DFT results

DFT (r2SCAN) run on orthorhombic YIrGa2 (Cmcm) finished: magnetic moment = 0.00 μB/atom
DFT (r2SCAN) run on CsKSrI4 (Imma) finished: magnetic moment = 0.00 μB/atom
r2SCAN+U run on LiCr(BF4)F2 (P-1) finished: magnetic moment = 0.00 μB/atom
r2SCAN+rVV10 run on hexagonal HgO (mercuric oxide) (P63/mcm) finished: volume = 19.6 Å³/atom [measured: HgO (Imm2): volume = 16.13 Å³/atom (diffraction)]
r2SCAN+U run on Ni3TeO6 (P-31c) (remark: the magnetic order is undecided) finished: magnetic moment = 0.00 μB/atom
DFT (r2SCAN) run on orthorhombic NaOsO3 (Pnna) finished: volume = 11.9 Å³/atom
hybrid DFT (HSE06) run on BeMoN2 (Pnnm) finished: calculated band gap = 1.63 eV
r2SCAN+U+rVV10 run on hexagonal TlVCl3 (P63/mmc) finished: magnetic moment = 0.00 μB/atom
DFT (r2SCAN) run on orthorhombic BiZnS2Cl (Pnma) finished: formation energy = -0.78 eV/atom
hybrid DFT (HSE06) run on orthorhombic CaThO3 (Pnma) finished: calculated band gap = 5.69 eV
r2SCAN+rVV10 run on rhombohedral Cs3Cu2Br2Cl3 (R32) finished: magnetic moment = 0.00 μB/atom
DFT (r2SCAN) run on LuMn2O5(OH) (Cm) finished: magnetic moment = 0.00 μB/atom